With DFT-LDA, we obtain for orthorhombic Ba2Ga2O5 [Imma] (remark: doubtful: it includes the strain energy of another functional's geometry) an E_f of -2.5 eV/atom.
With HSE06 hybrid DFT, we obtain for Mn3Pt [Pm-3n] (remark: not the ground state) an atomic volume of 17 Å³/atom. Experimentally, Mn3Pt (Pm-3m) has a volume of 14.08 Å³/atom (diffraction).
Calculations on Al6NP3As2 [Pm] with HSE06 hybrid DFT yield a calculated band gap of 0.8 eV.
With BLYP, we obtain for TiPtSi2 [Pmmm] (-3% uniaxial strain along [010], other dimensions held) a DOS within ~0.2 eV of EF of 0.545 states/eV per atom and a mean carrier speed at the Fermi energy of 4.730 10⁵ m/s.
With r2SCAN meta-GGA, we obtain for orthorhombic AsLa2N [Imma] a crystallographic density Dx of 6.306 g/cm³, a mean nearest-neighbor separation of 2.819 Å, a cell length a of 8.148 Å, a b-axis length of 11.55 Å and a lattice parameter c of 8.212 Å.
Calculations on gamma-CMo (-1% uniaxial strain parallel to [1-100]) with SCAN yield an atomic volume of 10 Å³/atom.
Calculations on tetragonal FOTi [P4_12_12] with DFT-LDA yield a net spin moment of 0.3 μB/atom.
Calculations on tetragonal FeHfMnSn2 [I-4m2] with GGA-PBEsol yield an atomic volume of 18 Å³/atom.